Calculated properties

AM05 gives distrontium stannate (No. 64) (P = 10 GPa) a volume of 13.9 Å³/atom.
optB88-vdW gives NbPdGe (niobium palladium germanide) (No. 189) a volume of 16.3 Å³/atom.
optB86b-vdW gives TaRhCoZn intermetallic (No. 119) (P = 20 GPa) a volume of 12.7 Å³/atom.
TM gives Au2Si (gold silicide) (No. 225) a volume of 17.5 Å³/atom.
DFT-r2SCAN predicts that ordered ZnS0.6Se0.4 (No. 5) has a volume of 20.8 Å³/atom.
OFR2 predicts that CaIn2Ge2 (calcium indium germanide) (No. 164) has a volume of 24.6 Å³/atom.
DFT-r2SCAN gives B2NP (P-4m2) (at 4 GPa) a volume of 8.6 Å³/atom.
DFT-r2SCAN gives Ba3GeSn2O9 (P-3m1) a volume of 13.3 Å³/atom.
DFT-HSE06 predicts that TiCoSi (P4/nmm) has a volume of 13.0 Å³/atom.
DFT-PBEsol gives ordered Si0.5Sn0.5 (No. 44) (P = 4 GPa) a volume of 26.6 Å³/atom.
PET-OMat-S (machine-learned potential) gives ordered Ba0.5Sr0.5Bi5 (No. 12) (remark: doubtful: it relaxed to a cell whose proportions differ from the given one's by over 8%) a volume of 34.6 Å³/atom.
DFT-r2SCAN gives LaPt3Al2 intermetallic (No. 191) a volume of 18.2 Å³/atom.
rVV10 predicts that beta-titanium(III) bromide has a volume of 27.9 Å³/atom. Experiment gives TiBr3 (R-3) a volume of 28.21 Å³/atom (diffraction).
SOGGA gives wurtzite gallium mononitride a volume of 11.3 Å³/atom. As measured, it has a volume of 11.52 Å³/atom (diffraction).
EAM (force field) predicts that Ni2CuAl intermetallic (No. 123) (remark: doubtful: it relaxed to a cell whose proportions differ from the given one's by over 8%) has a volume of 12.5 Å³/atom.
SOGGA11 predicts that MoAl5 intermetallic (No. 38) has a volume of 15.9 Å³/atom. In experiments on MoAl5 (R-3c), the volume is 15.47 Å³/atom (diffraction).
MACE-MPA-0 (machine-learned potential) predicts that CaSnWO6 (calcium tin tungsten oxide) (No. 149) has a volume of 14.0 Å³/atom.
DFT (LDA) gives CdZn2S3 (cadmium zinc sulfide) (No. 186) a volume of 20.5 Å³/atom.
BEEF-vdW gives Al3SbTe2 (No. 12) a volume of 25.0 Å³/atom.
r2SCAN+SOC gives TaNb2Mo2Rh intermetallic (No. 107) (P = 4 GPa) a volume of 16.2 Å³/atom.
PET-OMat-S (machine-learned potential) predicts that Hf2Nb2PdIn intermetallic (No. 6) has a volume of 19.4 Å³/atom.
optB88-vdW gives zinc-blende gallium(III) antimonide a volume of 30.5 Å³/atom.
r2SCAN+D3(BJ)-ATM gives ZnAlBiTe (zinc aluminum bismuth telluride) (No. 8) a volume of 30.0 Å³/atom.
DFT-HSE06 predicts that Rb2NaZrOF5 (I4mm) has a volume of 16.9 Å³/atom.
DFT-HSE06 predicts that Sn5Ge2Pb3 (No. 44) has a volume of 34.4 Å³/atom.
DFT-PBEsol gives Y3RuNi2 intermetallic (No. 123) a volume of 18.7 Å³/atom.
DFT-PBEsol gives MgCd2Hg2O5 (P1) a volume of 15.7 Å³/atom.
WC gives Mg2Sr2SiGe (No. 99) a volume of 25.5 Å³/atom.
SevenNet-l3i5 (machine-learned potential) gives BaCrNiAs2 (I-4m2) (at 4 GPa) a volume of 19.8 Å³/atom.
DFT-PBEsol predicts that cadmium metastannate (No. 161) has a volume of 12.4 Å³/atom.
PET-OMAD-S (machine-learned potential) gives SrIr3Ga2 intermetallic (No. 191) a volume of 17.4 Å³/atom.
rev-vdW-DF2 predicts that Ni5Sn intermetallic (No. 65) has a volume of 12.0 Å³/atom.